rhombohedral Hf2CSn [R3m]
functional: vdW-DF3-opt1
cell volume per atom: 17 Å^3/atom

hexagonal TiAs [P6_3/mmc]
functional: r2SCAN-L
cell volume per atom: 17 Å^3/atom

cubic Nb2WZr [Fm-3m]
functional: DFT-PBEsol
cell volume per atom: 18 Å^3/atom

orthorhombic CuCoZr4 [Cmmm]
functional: HISS
cell volume per atom: 19 Å^3/atom

cubic ZrScBa2O6 [Fm-3m]
functional: DFT (LDA)
cell volume per atom: 14 Å^3/atom

B2NP [P3m1], +1.5% biaxial strain in the (11-20) plane
functional: MACE-MPA-0 (machine-learned potential)
cell volume per atom: 9 Å^3/atom

orthorhombic SnTaV2 [Cmcm]
functional: HISS
cell volume per atom: 16 Å^3/atom

rhombohedral CuScO2
functional: PET-OMAD-S (machine-learned potential)
cell volume per atom: 13 Å^3/atom
observed: volume = 12.75 Å³/atom (diffraction)

orthorhombic TiW2Ta3 [Cmm2]
functional: r2SCAN+rVV10
cell volume per atom: 17 Å^3/atom

tetragonal RuHf2 [P4/mmm]
functional: DFT-PBEsol
cell volume per atom: 18 Å^3/atom

orthorhombic Al2GaCu [Cmcm]
functional: r2SCAN+rVV10
cell volume per atom: 15 Å^3/atom

beta-Si3N4, (0001)-plane biaxial strain: +1%
functional: DFT-PBEsol
cell volume per atom: 11 Å^3/atom
observed: unstrained Si3N4 (P63/m): volume = 10.39 Å³/atom (200 K, diffraction)

1T-NbTe2, pressure: 0.5 GPa
functional: r2SCAN+D3(BJ)
cell volume per atom: 27 Å^3/atom
observed: NbTe2 (C2/m) at ambient pressure: volume = 26.20 Å³/atom (diffraction)

hexagonal Cr3N [P6_322], (0001)-plane biaxial strain: -4.5%
functional: DFT-HSE06
cell volume per atom: 9 Å^3/atom

tetragonal Pd5TlAs [P4/mmm]
functional: DFT-PBEsol
cell volume per atom: 16 Å^3/atom

orthorhombic InScMgSi [Pmmm]
functional: OFR2
cell volume per atom: 19 Å^3/atom